Calculated properties

Compound & Space group & Case & Functional & Remark & Result & lab value \\
\hline
La6Co2Pd & - & (11-20) film, about 14 Å thick ({10-10} on the underlying hexagonal axes) & PBEsol & - & vacuum work function 2.71 eV & - \\
SrMg2AuGa & I4mm & (100) surface, 8.9 Å film & optB88-vdW & - & electronic DOS in a window of about ±0.2 eV centered on the Fermi energy 0.676 states/eV per atom & - \\
Ag₄InBi & F4̄3m, no. 216 & point defect Cd_In, 1 in 4 & MS0 & doubtful & substitutional energy 0.21 eV & - \\
Na₃Bi₃ZrS₈ & R3̄m, no. 166 & - & r²SCAN+rVV10 & - & me* 0.44 m₀ & - \\
Ta3Mo & I4/mmm & (100) surface, 9.2 Å film & r²SCAN & - & electronic DOS in a window of about ±0.2 eV centered on the Fermi energy 1.030 states/eV per atom & - \\
MgWO₄ & C2/c, no. 15 & atomically thin sheet, 2 layers & HSEsol & - & calculated band gap 5.56 eV & MgWO4 (P2/c): optical gap 4.17 eV (at an unstated temperature, by ultraviolet–visible spectroscopy, on a sample made by solid-state reaction) \\
MoCoP & Pnma & neutral Mo vacancy, 24-atom cell & LDA & - & electronic DOS in a window of about ±0.4 eV centered on the Fermi energy 0.735 states/eV per atom & - \\
ScHfZn₂ & Fm3̄m, no. 225 & (110) slab, 9.3 Å film & PBEsol & - & electronic DOS in a window of about ±0.2 eV centered on the Fermi energy 0.984 states/eV per atom & - \\
Sc₄Ru₂PdGa & R3̄m, no. 166 & point defect Ir_Ru, 1 in 8 & r²SCAN & - & unit cell dimension a 4.588 Å; cell length c 22.61 Å; average distance from the impurity site to the 8 nearest atoms 2.816 Å; relative change in volume per atom 0.172 % & - \\
A15 Nb₃Sn & - & point defect Ag_Sn, 1 in 8 & PBEsol & - & electronic DOS in a window of about ±0.4 eV centered on the Fermi energy 1.156 states/eV per atom & - \\
Zr₂CuAl₅ & Pbam, no. 55 & - & r²SCAN & - & electronic DOS in a window of about ±0.4 eV centered on the Fermi energy 0.250 states/eV per atom & - \\
HfTi₃Bi₂P₂ & P3m1, no. 156 & (112̄0) slab, 5.5 Å film & BEEF-vdW & doubtful & electronic DOS in a window of about ±0.2 eV centered on the Fermi energy 0.426 states/eV per atom & - \\
CoNi₂Se₄ & C2/m, no. 12 & (010) slab, 7.2 Å film & PBEsol & - & vacuum work function 5.00 eV & - \\
TiS2I2 & C2/m & neutral Ti-on-I antisite, 30-atom cell, from the pure elements & vdW-DF-cx & doubtful: it includes the strain energy of another functional's geometry & ΔEf 2.51 eV & - \\
NiMoB & P4/nbm, no. 125 & - & PBEsol & - & mean atomic volume 10.3 Å^3/atom & - \\
BiSO₃F & P2₁/m, no. 11 & (010) slab, 3.5 Å film & HSE06 & - & ionization energy 6.98 eV & - \\
KNaTaNbO₆ & Pmmm, no. 47 & - & PBEsol & doubtful: the cell and its end members may not have kept one structure & E_mix (ref. KNaNb₂O₆ and KNaTa₂O₆, both P4/mmm) 0.312 meV/atom & - \\
zinc blende HgSe & F4̄3m, no. 216 & point defect Mn_Hg, 1 in 16 & r²SCAN+rVV10 & - & calculated energy gap between occupied and unoccupied states 0.000 eV & - \\
Mo₃S₅Te & - & point defect Se_S (site 3 of 5) in a sheet, 1 in 15 & r²SCAN & - & unit cell dimension a 3.251 Å; lattice parameter b 16.81 Å; thickness excluding van der Waals radii 3.693 Å; average distance from the impurity site to the 3 nearest atoms 2.541 Å; per-atom area change ΔA/A0 0.412 % & - \\
Sc4AuSeS2 & P2/m & neutral Au vacancy, 32-atom cell & HSE06 & - & electronic DOS in a window of about ±0.4 eV centered on the Fermi energy 0.448 states/eV per atom & - \\
Sc₂Mn₂O₇ & Fd3̄m, no. 227 & point defect Ti_Sc, 1 in 8 & TM & doubtful: the moment doesn't fit the electron count, so bands are partly filled on this k-mesh & net μ_spin per cell 23.22 Bohr magnetons; maximum atom-resolved spin moment 2.734 Bohr magnetons & - \\
Ta₃Ru & Pm3̄n, no. 223 & point defect Pd_Ru, 1 in 8 & N12-SX & - & electronic DOS in a window of about ±0.4 eV centered on the Fermi energy 0.412 states/eV per atom & - \\
ZnGeO₃ ilmenite & - & point defect Cu_Ge, 1 in 8 & r²SCAN & - & substitutional energy 5.01 eV & - \\
Rh₅Cu & P4/mmm, no. 123 & (110) slab, 7.6 Å film & MGGAC & - & calculated band gap 0.00 eV & - \\